First-principles data

[rev-vdW-DF2] Al2B3N4P (Cm), at 4.5 GPa: volume = 10 Å³/atom
[PET-OMAD-S (machine-learned potential)] W3MoO12 (P4, tetragonal), biaxial ε∥ = -1%, (001) plane: volume = 13 Å³/atom
[r2SCAN] GaAl3O6 (R3, rhombohedral): volume = 9 Å³/atom
[PBE] SnSiC2 (P3m1, trigonal), P3m1-ordered, unlike-pair fraction 25%: volume = 13 Å³/atom
[PBE] Ba2TiZrO6 (Fm-3m, cubic): volume = 14 Å³/atom
[PBE] wurtzite SnC: volume = 16 Å³/atom
[PET-OMat-S (machine-learned potential)] InGaAlAs3 (P3m1, trigonal): volume = 26 Å³/atom
[PBEsol] Ag3AsSe3 (R3c, rhombohedral), biaxial ε∥ = +0.75%, (0001) plane: volume = 22 Å³/atom; vs experimental value: unstrained Ag3AsSe3 (R3c): volume = 23.06 Å³/atom (diffraction)